First-principles data

When AcMg$_2$Bi$_2$ (P$\bar{3}$m1) is calculated with r2SCAN+rVV10, the shear modulus is 19 GPa and the Young's modulus is 49 GPa. We ran DFT-r2SCAN on the PrFeOS$_2$ (011) surface (Pbcm) (remark: 4f levels left out) and found that its ionization potential is 5.16 eV. When CdI2-type iridium ditelluride is calculated with r2SCAN, from the Fermi surface, the mean plasma frequency is 5.03 eV. When IrTe2 (P-3m1) is measured, the plasma energy is 4.84 eV (single crystal, in the basal plane, 300 K, reflectance). We ran DFT-r2SCAN on LaAuO2 (R-3m) and found that its electronic permittivity by r2SCAN is 4.76.